Simulation summary

Task: estimate the GGA-PBEsol result for a (11-20)-oriented surface of Al1 Ga1 N1 P1 (space group No. 156) (thickness t = 6.9 Å).
Answer: ionization potential (IP) 5.27 eV

Task: estimate the r²SCAN+rVV10 result for the (001) surface of W2MoSi6 (space group C222) (19.8 Å film).
Answer: E_surf 2.38 J/m2

Task: estimate the r²SCAN+D3(BJ)-ATM result for a neutral vacant Si site (next to 1 Ge, 4 Si and 5 W) in Ge1 Si5 W3 (space group No. 42) (27-atom simulation cell, with respect to the elemental phases) (remark: doubtful: it includes the strain energy of another functional's geometry).
Answer: formation energy E_f 2.72 eV

Q: What does GGA-PBEsol give for monoclinic sodium nickelate?
A: The V/N is 9.8 Å^3/atom.
In experiments on it, the volume is 9.98 Å³/atom (diffraction).

Task: estimate the GGA-PBE result for a Li dopant on a Mg site in cadmium dolomite (MgCdC2O6) (substitution level 1/4).
Answer: substitution energy 3.28 eV

Task: estimate the r²SCAN result for the (001) surface of rock-salt InP (space group Fm-3m) (16.4 Å film).
Answer: E_surf 0.47 J/m2
In experiments on InP (F-43m), the surface energy is 0.86 J/m² ((110) face, fracture surface energy).

Q: What does Stillinger-Weber (force field) give for Zn3CdSe2S2 (space group Pm)?
A: The K0 is 71 GPa.

Q: What does PET-OMat-S (machine-learned potential) give for a Hg dopant on an In site in Al1 Cu2 In1 O4 (space group No. 166) (substitution level 1/4)?
A: The substitution energy is 3.91 eV.

Task: estimate the HSE result for a Zn dopant on a Cu site in Al1 Cu2 Ga1 O4 (space group No. 164) (substitution level 1/8).
Answer: calculated largest energy gap near the Fermi level 1.532 eV, calculated energy separation between the highest filled and lowest empty states 0.567 eV and maximum local spin moment 0.188 μ_B
As measured, undoped CuAl0.5Ga0.5O2 (alloy, R-3m) has a band gap of 2.84 eV (optical absorption).

Task: estimate the GGA-PBEsol result for Al2 Ga3 In1 N6 (space group No. 8).
Answer: lattice parameter a 11.82 Å, b 3.209 Å and cell parameter along the c axis 7.655 Å

Task: estimate the HSE06@PBE result for a (11-20)-oriented surface of Cd1 Mg1 Se2 (space group No. 156) (thickness t = 6.5 Å).
Answer: electron affinity χ 3.61 eV

Task: estimate the optB86b-vdW result for the (111) surface of AgSn2 (space group Fm-3m) (3.9 Å film) (remark: doubtful).
Answer: density of states within about 0.2 eV of the Fermi energy 0.587 states/eV per atom